Crystal  Symmetry  Case  Theory  Result  measured
GaInO3  R-3  under biaxial strain of -0.5% in the (0001) plane  HSE06@PBE  theoretical energy gap 3.34 eV  unstrained GaInO3 (β-Ga2O3 type, C2/m): band gap 3.3 eV (approximate)
Al2SbBr  Cm  -  HSE06@PBE  theoretical minimum direct band gap 0.750 eV  -
ordered TiSi0.5Ge0.5  P2/m  under biaxial strain of +3% in the (001) plane  PBEsol  min. optical phonon freq. at Γ (imag. as negative) 69.07 cm-1  -
TiReSSe3  P3m1  on the lattice of NbReSSe3  LDA  theoretical energy gap 0.00 eV  -
MoTaW2  P2/m  +2% axial strain in the [010] direction  EAM (force field)  volume per atom 16.4 A^3/atom  -
Ga8N5P3  P3m1  -  rev-vdW-DF2  volume per atom 16.9 A^3/atom  -
Ga2AlN3  I-4m2  -  PBEsol  theoretical minimum direct band gap 2.409 eV  Ga2AlN3 (alloy, P63mc): band gap 4.09 eV (film, photoluminescence peak)
Sr2FeO3F  P4/nmm  +0.5% biaxial strain in the (001) plane  MACE-MPA-0 (machine-learned potential)  volume per atom 14.7 A^3/atom  unstrained Sr2FeO3F (P4/nmm): volume 13.95 Å³/atom (diffraction)